Simulation summary

## ZrTi3Si2Ge2 [Pmm2], at 4 GPa
DFT-PBE results
lattice constant a: 3.714 Å
lattice constant b: 7.553 Å
lattice constant c: 4.521 Å
density: 5.713 g/cm³
mean distance to the nearest neighbour: 2.632 Å
shortest distance from Zr to its first shell of neighbours: 2.720 Å

## rock-salt SnTe [Fm-3m]
DFT-PBEsol results
lattice constant a: 6.276 Å
density: 6.620 g/cm³
mean distance to the nearest neighbour: 3.138 Å
measured: a = 6.298 Å (cubic), density = 6.445 g/cm³ (cubic, 298 K)

## ordered Mg0.5Zn0.5O [P3m1], -1.5% uniaxial strain along [11-20]
DFT-PBEsol results
lattice constant a: 3.270 Å
lattice constant c: 5.156 Å
density: 4.278 g/cm³
mean distance to the nearest neighbour: 1.970 Å
shortest distance from Zn to its first shell of neighbours: 1.978 Å
longest distance from Zn to its first shell of neighbours: 1.980 Å

## Ba2Ag2CTe [P-6m2]
DFT-PBEsol results
lattice constant a: 4.494 Å
lattice constant c: 9.055 Å
density: 6.604 g/cm³
mean distance to the nearest neighbour: 2.788 Å

## SiPCl [Ima2], at 1 GPa
PBE+D3(BJ) results
lattice constant a: 5.557 Å
lattice constant b: 9.219 Å
lattice constant c: 5.493 Å
density: 2.231 g/cm³
mean distance to the nearest neighbour: 2.199 Å
mean distance from the P site to its 2 nearest neighbours: 2.136 Å

## InGa2N3 [P3m1], +1.2% uniaxial strain along [1-100]
DFT-PBEsol results
lattice constant a: 3.316 Å
lattice constant c: 8.114 Å
density: 6.419 g/cm³
mean distance to the nearest neighbour: 1.969 Å
shortest distance from N to its first shell of neighbours: 1.917 Å
longest distance from N to its first shell of neighbours: 2.166 Å

## NbRh [Pmma], -2% uniaxial strain along [010]
DFT-r2SCAN results
lattice constant a: 4.612 Å
lattice constant b: 2.756 Å
lattice constant c: 4.905 Å
density: 10.43 g/cm³
mean distance to the nearest neighbour: 2.744 Å
shortest distance from Nb to its first shell of neighbours: 2.744 Å
measured: NbRh (Pmma): a = 4.51, b = 2.813, c = 4.808 Å (diffraction, on the paper's own axes)

## TaMo2SnSe3S5 [P3m1]
PBE+D3(BJ) results
lattice constant a: 3.319 Å
lattice constant c: 24.81 Å
density: 6.236 g/cm³
mean distance to the nearest neighbour: 2.503 Å

## CsO3Cl [Pnma]
DFT-PBEsol results
remark: doubtful
lattice constant a: 14.27 Å

## AgCuCl2 [R-3m], at 12 GPa
DFT-PBEsol results
lattice constant a: 3.317 Å
lattice constant c: 19.44 Å
density: 6.518 g/cm³
mean distance to the nearest neighbour: 2.448 Å
shortest distance from Cu to its first shell of neighbours: 2.383 Å
longest distance from Cu to its first shell of neighbours: 2.383 Å

## ordered Hf0.4Zr0.6N [R-3m], -3% biaxial strain in the (0001) plane
DFT-PBE results
lattice constant a: 3.136 Å
lattice constant c: 40.65 Å
density: 10.08 g/cm³
mean distance to the nearest neighbour: 2.247 Å
shortest distance from Zr to its first shell of neighbours: 2.264 Å
longest distance from Zr to its first shell of neighbours: 2.298 Å

## DyEuOsB2 [Pnma]
PBE+U results
lattice constant a: 6.886 Å
lattice constant b: 5.369 Å
lattice constant c: 10.49 Å